Task: estimate the DFT-PBEsol result for Nb3TiCN3 (R3m, No. 160) (ε_biax = -4.5% in the (10-10) plane).
Answer: density of states within about 0.2 eV of the Fermi level 0.413 states/eV per atom, energy relative to the unstrained cell 82.60 meV/atom and mean in-plane stress, positive in tension -28.98 GPa

Task: estimate the HISS result for In2CuPd (P-6m2, No. 187).
Answer: density of states within about 0.2 eV of the Fermi level 0.323 states/eV per atom

Task: estimate the DFT-PBEsol result for Pt7Mn (I4/mmm, No. 139).
Answer: density of states within about 0.2 eV of the Fermi level 1.087 states/eV per atom, spin polarisation near the Fermi level 23.13 % and largest spin moment on one atom 3.649 μB

Task: estimate the TASK result for L10 RhV (-1% [100] uniaxial strain).
Answer: density of states within about 0.2 eV of the Fermi level 0.991 states/eV per atom and mean Fermi velocity 4.813 10⁵ m/s

Task: estimate the WC result for TaCa2O4 (I4/mmm, No. 139).
Answer: density of states within about 0.2 eV of the Fermi level 0.356 states/eV per atom

Q: What does DFT-PBEsol give for PdNiRh4Zr2 (Cmmm, No. 65)?
A: The density of states within about 0.2 eV of the Fermi level is 1.006 states/eV per atom.

Q: What does DFT-PBEsol give for Ni3SbI3 (Pm, No. 6) (lattice parameters set to Zn3SbI3 values)?
A: The density of states within about 0.2 eV of the Fermi level is 1.352 states/eV per atom, the spin polarisation near the Fermi level is -14.95 % and the largest spin moment on one atom is 0.483 μB.

Task: estimate the vdW-DF2 result for Pd5Ir3 (P4/mmm, No. 123).
Answer: density of states within about 0.2 eV of the Fermi level 1.894 states/eV per atom

Q: What does mTASK give for AlCuAg2Se4 (I-4, No. 82) (+3.6% [001] uniaxial strain)?
A: The density of states within about 0.2 eV of the Fermi level is 0.741 states/eV per atom.

Task: estimate the LAK result for Ni2AuSn (F-43m) (on the lattice of Ni2CuSn).
Answer: density of states within about 0.2 eV of the Fermi level 0.480 states/eV per atom, mean Fermi velocity 7.179 10⁵ m/s and largest spin moment on one atom 0.000 μB

Task: estimate the DFT-PBEsol result for Cd4SnS2Te3 (I4mm, No. 107).
Answer: density of states within about 0.2 eV of the Fermi level 0.218 states/eV per atom

Task: estimate the r2SCAN+SOC result for Mo2Ta2Nb3 (R-3m, No. 166) (lattice parameters set to Nb3Ru2Mo2 values).
Answer: density of states within about 0.2 eV of the Fermi level 0.845 states/eV per atom

Task: estimate the OFR2 result for Pt5W (P4/mmm, No. 123) (under 16 GPa pressure).
Answer: density of states within about 0.2 eV of the Fermi level 1.101 states/eV per atom

In experiments on PdCo (alloy, Fm-3m), the ordered moment is 2 μB (for Co, neutron diffuse scattering).
Q: What does HISS give for PdCo (P4/nmm, No. 129)?
A: The density of states within about 0.2 eV of the Fermi level is 0.430 states/eV per atom, the spin polarisation near the Fermi level is -48.45 % and the largest spin moment on one atom is 2.268 μB.

Q: What does r2SCAN+D3(BJ) give for Y3Pd2In3 (P-62m) (-2.4% biaxial strain in the (0001) plane, other dimensions held)?
A: The density of states within about 0.2 eV of the Fermi level is 0.562 states/eV per atom, the energy relative to the unstrained cell is 17.68 meV/atom and the mean in-plane stress, positive in tension is -5.368 GPa.

Q: What does DFT-HSE06 give for dihafnium nitride (P4_2/mnm, No. 136)?
A: The density of states within about 0.2 eV of the Fermi level is 0.346 states/eV per atom.

Q: What does DFT-HSE06 give for alpha-Ta2C (P-3m1) (-3% biaxial strain in the (10-10) plane)?
A: The density of states within about 0.2 eV of the Fermi level is 0.165 states/eV per atom.

Task: estimate the DFT (LDA) result for NiCoP (P4/nmm, No. 129) (ε_biax = +1.5% in the (100) plane) (remark: doubtful: the average over energy may be far from the value at the Fermi level itself, and can even change the other way).
Answer: density of states within about 0.2 eV of the Fermi level 0.224 states/eV per atom

Q: What does TM give for Mn4Fe2GeSi (P-4m2) (remark: doubtful)?
A: The density of states within about 0.2 eV of the Fermi level is 0.356 states/eV per atom, the spin polarisation near the Fermi level is 79.38 % and the largest spin moment on one atom is 2.381 μB.

Task: estimate the DFT-PBEsol result for IrCr5 (P4/mmm, No. 123) (ε_biax = -3% in the (100) plane).
Answer: density of states within about 0.2 eV of the Fermi level 1.065 states/eV per atom, largest spin moment on one atom 0.001 μB, energy relative to the unstrained cell 37.62 meV/atom and mean in-plane stress, positive in tension -17.07 GPa

Q: What does DFT-PBEsol give for L12 Co3Ti (Pm-3m, No. 221) (-1.5% [111] uniaxial strain) (remark: doubtful)?
A: The density of states within about 0.2 eV of the Fermi level is 1.305 states/eV per atom, the spin polarisation near the Fermi level is -20.35 %, the largest spin moment on one atom is 0.202 μB, the energy relative to the unstrained cell is -4.972 meV/atom and the uniaxial stress, positive in tension is -3.987 GPa.

Q: What does DFT-HSE06 give for AsAl3N3Sb (Cm, No. 8) (lattice parameters set to InAl3N3Sb values)?
A: The density of states within about 0.2 eV of the Fermi level is 0.056 states/eV per atom.

Task: estimate the r2SCAN+rVV10 result for Zn2PdY3 (P4/mmm, No. 123).
Answer: density of states within about 0.2 eV of the Fermi level 0.627 states/eV per atom

Task: estimate the HISS result for Cu2PtMn (P4/mmm, No. 123) (under 2.5 GPa pressure).
Answer: density of states within about 0.2 eV of the Fermi level 0.150 states/eV per atom, spin polarisation near the Fermi level -2.97 % and largest spin moment on one atom 4.410 μB

Q: What does DFT-PBEsol give for In5MnLa (P4/mmm, No. 123) (ε_biax = +0.5% in the (100) plane)?
A: The density of states within about 0.2 eV of the Fermi level is 0.629 states/eV per atom, the spin polarisation near the Fermi level is -28.97 %, the largest spin moment on one atom is 2.859 μB, the energy relative to the unstrained cell is 0.288 meV/atom and the mean in-plane stress, positive in tension is 0.655 GPa.

Task: estimate the GAM result for Au2CuSn4 (C2/m).
Answer: density of states within about 0.2 eV of the Fermi level 0.342 states/eV per atom

Q: What does optPBE-vdW give for AuNaSe2 (C2/m, No. 12)?
A: The density of states within about 0.2 eV of the Fermi level is 0.141 states/eV per atom.

Q: What does DFT-r2SCAN give for Ni2P (P42/mnm)?
A: The density of states within about 0.2 eV of the Fermi level is 0.730 states/eV per atom.

Task: estimate the DFT-HSE06 result for Ni2CoTiGe2 (P4mm, No. 99) (lattice parameters set to TiPdNi2Ge2 values).
Answer: density of states within about 0.2 eV of the Fermi level 0.291 states/eV per atom, spin polarisation near the Fermi level -26.09 % and largest spin moment on one atom 2.334 μB

Q: What does DFT-PBEsol give for Ga4AuPt3Sr2 (P-4m2, No. 115) (ε_biax = +1% in the (001) plane)?
A: The density of states within about 0.2 eV of the Fermi level is 0.492 states/eV per atom, the energy relative to the unstrained cell is 0.618 meV/atom and the mean in-plane stress, positive in tension is 0.482 GPa.

Q: What does DFT (LDA) give for trinickel silicide (Fm-3m, No. 225) (lattice parameters set to Fe3Si values)?
A: The density of states within about 0.2 eV of the Fermi level is 0.705 states/eV per atom, the mean Fermi velocity is 4.356 10⁵ m/s and the largest spin moment on one atom is 0.000 μB.

Q: What does DFT-PBEsol give for ZrNiSi2 (Cmcm)?
A: The density of states within about 0.2 eV of the Fermi level is 0.213 states/eV per atom, the shear modulus (Hill average) is 75.66 GPa, the Young's modulus (Hill average) is 197.8 GPa, the Poisson's ratio (Hill average) is 0.307, the longitudinal speed of sound in a polycrystal is 6.756 km/s and the transverse speed of sound in a polycrystal is 3.562 km/s.